compound & symmetry & case & functional & bulk modulus K [GPa] & experimental value \\
\hline
Ag3AuS2 & R32 & - & MACE-MPA-0 (machine-learned potential) & 34 & - \\
titanium silicide Ti5Si & Cmmm, orthorhombic & - & HSE06 & 136 & - \\
bismuth aluminum oxide BiAlO3 & P2_1/m, monoclinic & - & MACE-MPA-0 (machine-learned potential) & 74 & - \\
yttrium gallium nitride YGaN2 & P3m1, trigonal & lattice fixed to that of InGaN2 & PET-OMAD-S (machine-learned potential) & 179 & - \\
ordered Sr0.75Ca0.25O & Cmmm, orthorhombic & - & r²SCAN & 98 & - \\
Ag2Te3 & Fdd2 & - & GGA-PBEsol & 39 & - \\
magnesium cadmium mercury selenide MgCd2Hg2Se5 & C2, monoclinic & - & PET-MAD-S 1.6 (machine-learned potential) & 47 & - \\
zirconium titanium tin germanide Zr3Ti3Sn2Ge & P-62m, hexagonal & - & PET-OMat-S (machine-learned potential) & 112 & - \\
plutonium selenide & Pm-3m, cubic & - & SevenNet-0 (machine-learned potential) & 96 & PuSe (Fm-3m): bulk modulus = 98 GPa (high-pressure experiment) \\
cesium copper selenide CsCuSe & P6_3/mmc, hexagonal & lattice fixed to that of TlCuSe & BEEF-vdW & 60 & - \\
platinum & R-3m, rhombohedral & - & EAM (force field) & 278 & Pt (Fm-3m): bulk modulus = 276.4 GPa (300 K, Vinet fit, shock compression) \\
intermetallic Nb2FeZn & P4/mmm, tetragonal & - & GGA-PBEsol & 185 & - \\
potassium gold sulfide KAu3S2 & R-3m, rhombohedral & - & MACE-MPA-0 (machine-learned potential) & 47 & - \\
CoCuIn & I4mm & - & GGA-PBEsol & 150 & - \\
In2GaBN4 & I-42m, tetragonal & - & PET-OMAD-S (machine-learned potential) & 180 & - \\
intermetallic AgAuBi8 & C222, orthorhombic & - & MACE-MPA-0 (machine-learned potential) & 50 & - \\
scandium carbide Sc3C2 & P-3m1, trigonal & - & r²SCAN & 73 & - \\
magnesium lanthanum nitride MgLa3N & Pmmm, orthorhombic & - & SevenNet-0 (machine-learned potential) & 38 & - \\
magnesium copper titanium oxide MgCu2TiO4 & I-4, tetragonal & - & MACE-MPA-0 (machine-learned potential) & 108 & - \\
HfNAt & Pmmn, orthorhombic & - & r2SCAN+D3(BJ) & 44 & - \\
C14H4Br6N4 & P-1 & - & HSE06+D3(BJ) & 12 & - \\
AuCu2Al & P4/mmm & on the lattice of PdCu2Al & r²SCAN & 200 & - \\
intermetallic FeCo4Pt6Cu & Pmm2, orthorhombic & - & EAM (force field) & 225 & - \\
intermetallic Ta8Ru3Cd & P4/mmm, tetragonal & - & MACE-MPA-0 (machine-learned potential) & 208 & - \\
intermetallic Ti5Nb4Ir & P4/mmm, tetragonal & - & GGA-PBEsol & 160 & - \\
barium tungsten indium oxide Ba2WInO6 & Fm-3m, cubic & lattice fixed to that of Ba2WAlO6 & GGA-PBEsol & 283 & - \\
LiGaSTe & Cc & - & GGA-PBEsol & 37 & - \\
intermetallic Mg4PdCu3 & P4/mmm, tetragonal & - & SevenNet-0 (machine-learned potential) & 79 & - \\
YTaN2O & P2_1/c, monoclinic & - & MACE-MPA-0 (machine-learned potential) & 179 & - \\
B2 TiCo & Pm-3m & - & PET-OMat-S (machine-learned potential) & 146 & bulk modulus = 154 GPa \\
intermetallic Ta2Mo3 & I4/mmm, tetragonal & - & HSE06 & 254 & - \\
palladium cobalt nickel germanide PdCo3Ni4Ge4 & P3m1, trigonal & - & MACE-MPA-0 (machine-learned potential) & 115 & - \\